HSE06 gives La3FeWO6S3 in P63/m, #176 a computed band gap of 2.0 eV. HSE06 gives ZnNiFeF6 in P42nm, #102 a computed band gap of 3.2 eV. HSE06 gives Zn2(BO3)(OH) in P21, #4 a computed band gap of 5.0 eV. Experimentally, it has a band gap of 5.33 eV (powder, 295 K, diffuse reflectance). HSE06 predicts that Ti4Co4Si7 in I4/mmm has a computed band gap of 0.0 eV. HSE06 predicts that La2MoSiO8 in P21/c, #14 has a computed band gap of 4.2 eV. r2SCAN gives UFe2Ge2 in I4/mmm, #139 a computed band gap of 0.0 eV. When it is measured, the band gap is 0 eV (ThCr2Si2 type, a metal, no gap). HSE06 predicts that Ca2H3B5O11 in C2, #5 has a computed band gap of 7.4 eV. HSE06 predicts that NaP3O8 in C2/m, #12 has a computed band gap of 6.7 eV. HSE06 predicts that CaEuNBr in R3m, #160 has a computed band gap of 1.5 eV. HSE06 gives C12H20N6O8S2Zn in C2/m, #12 a computed band gap of 3.0 eV. r2SCAN+rVV10 gives K2LaCeTe4 in P2/m, #10 a computed band gap of 1.1 eV. HSE06 gives IrNb4S8 in P63/mmc, #194 a computed band gap of 0.0 eV.